Computed values

crystal, symmetry, observed, method, result
Nb2CAs MAX phase, P63/mmc, -, "r2SCAN, from the Fermi surface", average plasma frequency 5.16 eV
Y3PdC, Cmcm, -, r2SCAN meta-GGA, ρ 5.83 g/cm³; cohesive energy of the solid 5.35 eV per atom
KMgCl3, P4/mbm, -, HSE06 hybrid DFT, theoretical direct band gap 6.31 eV
PaO(IO4), P212121, -, r2SCAN meta-GGA, static dielectric constant κ 45.0
La2In2I, P63/mmc, -, r2SCAN+rVV10, ΔEf -0.95 eV per atom
Tl2Te3, Cc, -, r2SCAN+rVV10, frequency of the lowest Γ-point optical mode 17 cm-1; highest Γ-point phonon frequency including LO–TO splitting 153 cm-1
YAgTe2, R-3m, -, r2SCAN+rVV10, magnetization M 0.00 μB/atom
TlScTe2, R-3m, -, r2SCAN+rVV10, ρ 6.73 g/cm³; E_hull (compound itself excluded from the hull) -57 meV atom⁻¹; cohesive energy of the solid 3.97 eV per atom
SrBiO2I, Cmcm, volume 22.80 Å³/atom (diffraction), HSE06 hybrid DFT, average volume per atom 23.3 Å³ per atom
OsAsP, Pmn21, -, r2SCAN meta-GGA, ΔEf -0.44 eV per atom
PbSn2Cl6, Pnma, -, r2SCAN+rVV10, ΔEf -1.30 eV per atom
BeGeF6, R-3, -, "r2SCAN, harmonic", "frequency of the lowest-lying optic mode at the Brillouin-zone centre (r²SCAN, imaginary taken as negative) 154 cm-1; r2SCAN maximum zone-center phonon frequency without the nonanalytic correction 694 cm-1; minimum r2SCAN phonon frequency at cell-doubling zone-boundary points (negative if imaginary) 114 cm-1; wavenumber of the largest imaginary mode at the r²SCAN level (written as negative, 0 if absent) 0 cm-1; highest r2SCAN phonon frequency 728 cm-1; first moment of the normalized r2SCAN phonon density of states 360 cm-1"
ZnUO4, Imma, -, HSE06 hybrid DFT, theoretical direct band gap 3.71 eV
SrAs2, P21/m, -, HSE06 hybrid DFT, average volume per atom 25.8 Å³ per atom
ordered Mg0.5Zn0.5O2H2, P2/m, -, r2SCAN+rVV10, ρ 3.34 g/cm³; E_hull (compound itself excluded from the hull) 8 meV atom⁻¹; cohesive energy of the solid 4.01 eV per atom
Er2OS2, P21/c, -, r2SCAN meta-GGA, ΔEf -2.98 eV per atom
SrRh2, Fd-3m, -, r2SCAN meta-GGA, magnetization M 0.17 μB/atom
NaSbP2Se6, P21, -, r2SCAN meta-GGA, average volume per atom 26.9 Å³ per atom
ThFe2B6, Immm, -, r2SCAN meta-GGA, magnetization M 0.38 μB/atom
SrPd2Cd2, I4/mmm, -, r2SCAN meta-GGA, ΔEf -0.51 eV per atom
K2PtAs2, Cmcm, -, r2SCAN meta-GGA, ρ 4.98 g/cm³; E_hull (compound itself excluded from the hull) 8 meV atom⁻¹
LiBiCl4, P-1, -, r2SCAN+rVV10, static dielectric constant κ 15.2
HfTiSeS5, Pm, -, r2SCAN+rVV10, electron effective mass in the lightest direction 0.10 m_e; heaviest principal electron mass 34.45 m_e; electron DOS mass 2.16 m_e; splitting between the lowest and next conduction bands at the conduction band minimum 0.33 eV; closest approach in energy of the next band to the lowest conduction band in the vicinity of the CBM 0.21 eV; magnitude of the exchange splitting of the conduction band edge 0.00 eV
Pt2HfAl, P63/mmc, -, r2SCAN meta-GGA, ρ 14.61 g/cm³; E_hull (compound itself excluded from the hull) -67 meV atom⁻¹; cohesive energy of the solid 6.56 eV per atom; DOS at the Fermi level 0.42 per eV per atom